We ran MACE-MPA-0 (machine-learned potential) on H2CdGeO4 (No. 6) and found that its arithmetic mean of the Voigt and Reuss shear moduli is 55.66 GPa, its aggregate Young's modulus Y (VRH) is 142.7 GPa, its ν_VRH is 0.281, its speed of sound (longitudinal, polycrystalline) is 5.757 km/s, its isotropic aggregate VS is 3.176 km/s and its θD^el is 498.5 K. Experimentally, Al0.75Ga0.25N (alloy, P63mc) has a band gap of 5.2 eV (film, doped, 295 K, photoluminescence). We ran HSE06 on ordered Al0.75Ga0.25N (No. 6) and found that its calculated bandgap is 4.74 eV. We ran GFN1-xTB (tight binding) on ordered MoS1.75Se0.25 (No. 156) (at 3 GPa) (remark: doubtful: it relaxed to a cell whose proportions differ from the given one's by over 8%) and found that its harmonic average of the effective mass of holes over crystal directions is 0.956 mₑ. We ran PBEsol on ordered AlAs0.4Sb0.6 (No. 119) (+0.5% biaxial strain in the (001) plane) and found that its lowest zone-centre optic mode frequency (negative when imaginary) is 53.18 1/cm. We ran GFN1-xTB (tight binding) on AlGa2In3P6 (No. 8) (+1% uniaxial strain along [100]) and found that its strain energy is 0.779 meV/atom and its σ (uniaxial, tension positive) is 1.038 GPa. When Bi2ScAlO6 (P4/mmm) (at 6 GPa) is calculated with PBE, the atomic volume is 11.8 Å³/atom. We ran PBE+U on TiGeO4 (No. 65) and found that its atomic volume is 10.5 Å³/atom. We ran PBEsol on SnTiBa2O6 (No. 123) and found that its ΔEf is -2.74 eV/atom. We ran r2SCAN on TiGeSi2O8 (P3m1) (at 5 GPa) and found that its lattice constant a is 5.340 Å, its unit cell dimension c is 9.133 Å, its density ρ is 2.243 g cm⁻³, its mean nearest-neighbor separation is 1.642 Å, its shortest bond length from Si to its first coordination sphere is 1.594 Å and its longest Si bond length in the first coordination shell is 1.616 Å. We ran AM05 on AlGaInP3 (No. 156) and found that its atomic volume is 22.0 Å³/atom. We ran PBEsol on VZrC2 (No. 166) (remark: without LO-TO splitting) and found that its highest Γ-point phonon frequency is 692 1/cm. We ran r2SCAN on CaCo2O4 (Pmmn) (remark: doubtful) and found that its harmonic average of the effective mass of holes over crystal directions is 3.982 mₑ.